DFT results

[HSE06@PBE] In8TeSeS6 (space group Cm, no. 8): computed electronic band gap = 1.76 eV
[HSE06@PBE] β-Ge3N4 (space group P6_3/m, no. 176): computed electronic band gap = 3.26 eV
[DFT-HSE06] In4AlAs2Sb3(010) slab (space group Cm, no. 8), thickness t = 8.9 Å: computed electronic band gap = 1.55 eV
[DFT-PBEsol] TaNbRu2 (space group P2/m, no. 10): computed electronic band gap = 0.00 eV
[DFT-PBEsol] WAs(110) slab (space group I4_1md, no. 109), thickness t = 3.5 Å: computed electronic band gap = 0.00 eV
[GW (G₀W₀@PBE)] rhombohedral perovskite LaAlO3: computed electronic band gap = 5.83 eV; vs experimental value: band gap 5.6 eV (single crystal, optical measurement)
[WC] Ca2Au2Pb (space group P4/mbm, no. 127): computed electronic band gap = 0.00 eV
[DFT-PBE] In3GaS6 (space group R3, no. 146): computed electronic band gap = 0.20 eV
[HSE06@PBE] TaNbO5 (space group Pmc2_1, no. 26): computed electronic band gap = 4.55 eV
[PBE0@PBE] GaAlN2 (space group P-4m2, no. 115): computed electronic band gap = 4.74 eV
[HSE06@PBE] matlockite-type BiOCl, sheet, layer count 3: computed electronic band gap = 3.64 eV; vs experimental value: bulk BiOCl (P4/nmm): band gap 3.2 eV (indirect)
[PBE0@PBE] Mg2PBr (space group P-6m2, no. 187): computed electronic band gap = 2.29 eV
[r2SCAN+SOC] Ca2OsH6 (space group Fm-3m): computed electronic band gap = 2.90 eV
[HSEsol] HfSn3Si2Ge2O16 (space group Pmm2, no. 25): computed electronic band gap = 3.15 eV
[HSE06@PBE] BiSb3S2Te4 (space group Cm, no. 8) (remark: doubtful: the step to a band edge, which was taken from another method's bands, may not hold here): computed electronic band gap = 0.00 eV
[SCAN] Ga3Al2As5 (space group Imm2, no. 44): computed electronic band gap = 1.06 eV; vs experimental value: Al0.40Ga0.60As (alloy, F-43m): band gap 1.92 eV (film, 296 K, band-edge photoluminescence peak energy, composition by AES)
[DFT (LDA)] Hf3ZrN4(11-20) slab (space group R-3m, no. 166), thickness t = 6.4 Å: computed electronic band gap = 0.00 eV
[DFT-HSE06] HfSiO4 (space group I41/amd): computed electronic band gap = 7.28 eV; vs experimental value: HfSiO4 (amorphous): band gap 6.0 eV
[DFT-PBEsol] CdO (space group Fm-3m), (001) surface, 21.5 Å film: computed electronic band gap = 0.00 eV; vs experimental value: bulk CdO (Fm-3m): optical gap 2.5 eV
[DFT-HSE06] 2H-CuAlO2 (space group P6_3/mmc, no. 194): computed electronic band gap = 3.28 eV
[DFT-PBE] Tl2ZnCl4 (space group P2_1, no. 4): computed electronic band gap = 3.92 eV
[DFT-PBEsol] VPtSi (space group F-43m), (110) surface, 10.2 Å film (remark: doubtful): computed electronic band gap = 0.00 eV
[DFT-PBE] BaMg2Sb2 (space group P-3m1, no. 164): computed electronic band gap = 0.84 eV
[GLLB-SC] HfSSe (space group P21/m), sheet, 3 layers: computed electronic band gap = 1.63 eV
[DFT-PBEsol] TaP (space group P6_3/mmc, no. 194): computed electronic band gap = 0.00 eV; vs experimental value: TaP (I41md): band gap 0 eV (metallic, no gap)
[DFT-PBEsol] PbBr2 (space group P42/mnm), (100) surface, 10.6 Å film: computed electronic band gap = 2.43 eV; vs experimental value: bulk PbBr2 (Pnma): optical gap 3.93 eV (8 K, two-photon excitation spectroscopy)
[LDA+SOC] Ga4As3P (space group P-43m): computed electronic band gap = 0.52 eV; vs experimental value: Ga4As3P (alloy, F-43m): band gap 1.72 eV (film, photoluminescence)
[PW91] tetragonal ZnP2(001) slab, thickness t = 9.2 Å: computed electronic band gap = 1.43 eV; vs experimental value: bulk ZnP2 (P41212): band gap 2.14 eV (300 K, indirect absorption edge)
[DFT-r2SCAN] AgPb(110) slab (space group Pm-3m, no. 221), thickness t = 15.5 Å: computed electronic band gap = 0.00 eV
[DFT-PBE] TiRuO4 (space group P-42_1m, no. 113): computed electronic band gap = 0.00 eV
[DFT-HSE06] Na4SiO4 (space group P-1): computed electronic band gap = 4.96 eV
[DFT-PBEsol] SrCu2O3 (space group Cmmm, no. 65): computed electronic band gap = 0.00 eV